DFT results

With HSE06, we obtain for tetragonal Ag₂CdGeSe₄ in I4̄, #82 a calculated bandgap of 1.2 eV. Calculations on the (310) surface of Mn3GeC in Pm-3m with r2SCAN yield a surface energy γ of 1.5 J/m^2. Measurements on In3AlP4 (alloy, P63mc) find a band gap of 2.05 eV (nanostructure, 300 K, cathodoluminescence). With an optimally tuned hybrid with spin-orbit coupling, we obtain for cubic In₃AlP₄ in P4̄3m, #215 a calculated bandgap of 2.1 eV. Calculations on usovite (Ba₂CaMgAl₂F₁₄) with HSE06 yield a calculated minimum direct band gap of 9.87 eV.